Calculated properties

Within r2SCAN+D3, tetragonal rutile SnO₂ is found to have a static permittivity of 11.1. When SnO2 (P42/mnm) is measured, the static permittivity is 14 (cassiterite, natural mineral, dielectric-liquid separation method).
stolzite (WPbO₄) was studied in PBE+U, where its static permittivity equals 30.2. Measurements on it find a static permittivity of 21.4 (ceramic, microwave frequency).
Within LDA, zabuyelite (Li2CO3) (C2/c) is found to have a static permittivity of 5.5. As measured, it has a static permittivity of 4.9 (291 K, at 200 kHz).
VKO₃ (Pbcm, orthorhombic) was studied in PBE+D3, where its static permittivity equals 12.8. When it is measured, the static permittivity is 9.5 (single crystal, along c).
Within HSEsol, Li3BO3 (P21/c) is found to have a static permittivity of 6.6. Experiment gives it a static permittivity of 5 (ceramic, microwave frequency, sintered at 600 C).
Within HSE06+D3, zincblende AgI is found to have a static permittivity of 5.9. Measurements on it find a static permittivity of 7 (zinc blende).
NiO (Fm-3m, cubic) was studied in r2SCAN+U, with HSE06's ε∞, where its static permittivity equals 11.8. As measured, NiO (Fm-3m) has a static permittivity of 11.9 (single crystal, 298 K, dielectric measurement).
Within B3LYP, Ca₄GdO₁₀B₃ (Cm, monoclinic) is found to have a static permittivity of 10.6. In the lab, it shows a static permittivity of 10.4 (along c, free permittivity ε33).